NbGdO$_{4}$ (C2/c) (-1% axial strain in the [010] direction) was studied in DFT-PBEsol, where its lattice constant a equals 7.068 Å, its cell length b equals 10.92 Å, its cell length c equals 5.096 Å, its theoretical density equals 7.033 g/cm³, its avg. NN distance r$_{NN}$ equals 1.958 Å and its minimum distance from Gd to its nearest neighbors equals 2.331 Å. Experiment gives NbGdO4 (C2/c) b = 11.09 Å (diffraction, on the paper's own axes). orthorhombic Cu$_{2}$BaSe$_{2}$ was studied in DFT-PBEsol, where its m$_{e}$* equals 0.14 mₑ. Within mTASK, HfVSnS6 (P3m1) (spins alternating (10-10) planes) is found to have an average DOS within approximately ±0.4 eV of the Fermi level of 0.259 states/eV per atom and a highest spin magnetic moment among all atomic sites of 1.465 μB. Sn$_{2}$Cu (Fm-3m) was studied in PET-MAD-S 1.6 (machine-learned potential), where its average volume per atom equals 22.5 Å^3/atom. Within DFT-PBEsol, Al$_{2}$GaAs$_{3}$ (P3m1) is found to have a lowest Γ-point phonon frequency excluding acoustic modes (imaginary reported as negative) of 59.63 cm^-1. Within PET-OMAD-S+D3(BJ) (machine-learned potential), GaInS$_{3}$ (Cmc2$_{1}$) (-0.5% axial strain in the [001] direction) is found to have an average volume per atom of 21.0 Å^3/atom. Within rev-vdW-DF2, PtNb2S6 (C2/m) is found to have an E$_{form}$ of -1.00 eV per atom. Hg$_{4}$Mg$_{2}$SSe$_{5}$ (P3m1) was studied in TPSSh, where its theoretical band-gap energy equals 0.35 eV. Within PBEsol+D3(BJ), CdBe$_{3}$S$_{4}$ (P-43m) is found to have an average volume per atom of 16.2 Å^3/atom. Within DFT-HSE06, ordered ZnS$_{0.25}$Se$_{0.75}$ (Pmn2$_{1}$) is found to have a theoretical band-gap energy of 2.61 eV. CuPt (C2) was studied in EAM (force field), where its average volume per atom equals 12.8 Å^3/atom. Al$_{4}$Ga$_{2}$P$_{5}$As (P3m1) was studied in B1WC, where its theoretical smallest valence-to-conduction band gap at the same k-point equals 2.547 eV. Within MACE-MPA-0 (machine-learned potential), AlCo$_{5}$IrMo (Amm2) ((100) biaxial strain, ε = -0.5%) is found to have a strain energy of 0.772 meV atom⁻¹ and an average in-plane normal stress (+ tensile, − compressive) of -2.061 GPa. C$_{8}$H$_{8}$Br$_{4}$ (P2$_{1}$/c) was studied in HSE06+D3 (remark: doubtful), where its m$_{e}$* equals 2.16 mₑ. Within WC, Au$_{6}$Sr$_{2}$Ge (Fm-3m) (lattice parameters set to Sr$_{2}$Au$_{6}$Sn values) is found to have an average DOS within approximately ±0.2 eV of the Fermi level of 0.331 states/eV per atom. AgCu$_{3}$Pt$_{4}$As$_{8}$ (P-3m1) was studied in MACE-MPA-0 (machine-learned potential), where its E$_{form}$ equals -0.14 eV per atom. Within DFT (LDA), MgZrIrIn (F-43m) is found to have an average volume per atom of 17.2 Å^3/atom. RbIF$_{6}$ (R-3m) was studied in revM11, where its theoretical band-gap energy equals 10.49 eV. GaAlZr$_{12}$O$_{2}$ (R-3) ((0001)-plane biaxial strain: +1.5%, cell clamped out of plane) was studied in DFT-r2SCAN, where its average DOS within approximately ±0.4 eV of the Fermi level equals 0.816 states/eV per atom, its strain energy equals 6.729 meV atom⁻¹ and its average in-plane normal stress (+ tensile, − compressive) equals 3.679 GPa. Within DFT-HSE06, AlGa$_{4}$In$_{2}$As$_{7}$ (R3m) is found to have a theoretical band-gap energy of 0.86 eV. Fe$_{4}$As$_{3}$PSe$_{4}$ (P-1) (P-1 ordering, 50% unlike pairs) was studied in DFT-HSE06, where its E$_{form}$ equals -0.05 eV per atom. Within DFT-r2SCAN, LuPt2Al2 (P4/nmm) (+2% uniaxial strain along [110], other dimensions held) is found to have an average DOS within approximately ±0.2 eV of the Fermi level of 0.457 states/eV per atom, a strain energy of 4.417 meV atom⁻¹ and a uniaxial stress (tension positive) of 3.784 GPa. PbSnO2 (Pmmn) was studied in r2SCAN+rVV10, where its E$_{form}$ equals -1.13 eV per atom. Within DFT-r2SCAN, 6H-Ta$_{2}$Ba$_{4}$O$_{9}$ (P6$_{3}$/m) (-1.2% axial strain in the [1-100] direction) is found to have a strain energy of 0.734 meV atom⁻¹ and a uniaxial stress (tension positive) of -1.142 GPa. W$_{2}$Zr$_{2}$N$_{3}$ (C2/m) (+0.8% axial strain in the [100] direction) was studied in DFT-HSE06, where its average volume per atom equals 12.2 Å^3/atom. Within rVV10, C$_{8}$H$_{8}$N$_{18}$O$_{8}$ (P-1) ((001) biaxial strain, ε = -1%) is found to have an average volume per atom of 10.0 Å^3/atom. In experiments on unstrained C8H8N18O8 (P-1), the volume is 10.31 Å³/atom (85 K, diffraction). Within HSE06+D3, C$_{13}$H$_{6}$F$_{3}$I$_{2}$N (P2$_{1}$2$_{1}$2$_{1}$) (2 GPa) is found to have a m$_{e}$* of 3.20 mₑ. zinc-blende InSb (F-43m) ((110) biaxial strain, ε = +0.8%) was studied in DFT-HSE06 (remark: doubtful: the k-mesh, or the interpolation on it, may be too coarse), where its strain energy equals 1.742 meV atom⁻¹ and its average in-plane normal stress (+ tensile, − compressive) equals 1.057 GPa. ZnSbAs (P3m1) ((0001) biaxial strain, ε = -1.5%) was studied in optPBE-vdW, where its average DOS within approximately ±0.2 eV of the Fermi level equals 0.382 states/eV per atom, its mean Fermi velocity ⟨v$_{F}$⟩ equals 8.973 10⁵ m/s, its strain energy equals 2.832 meV atom⁻¹ and its average in-plane normal stress (+ tensile, − compressive) equals -1.345 GPa. Within DFT-r2SCAN, Cu$_{2}$MgF$_{6}$ (P-31m) is found to have an E$_{form}$ of -2.40 eV per atom. LuNiPb (P63mc) (at 8 GPa) was studied in SCAN, where its average DOS within approximately ±0.2 eV of the Fermi level equals 0.612 states/eV per atom. Ga$_{2}$Mn$_{2}$Si (P-3m1) ((0001) biaxial strain, ε = -1%) was studied in DFT-r2SCAN, where its average DOS within approximately ±0.2 eV of the Fermi level equals 0.435 states/eV per atom, its spin polarisation of the electronic states near the Fermi level equals -32.41 % and its highest spin magnetic moment among all atomic sites equals 2.469 μB.